First-principles data

At the r2SCAN+U shifted to the HSE06 gap level, Li5CoF8 (Cmmm, #65) shows a refractive index along the a axis at 589 nm of 1.47, an index of refraction for b-polarized light (589 nm) of 1.47 and a refractive index at 589 nm for light polarized along c of 1.49.

At the r²SCAN level, B2 FeCo (Pm-3m, #221) shows a volume scaling exponent of the magnetic moment of 0.37 and a bulk modulus B of 199 GPa. Experiment gives it a bulk modulus of 188 GPa (300 K).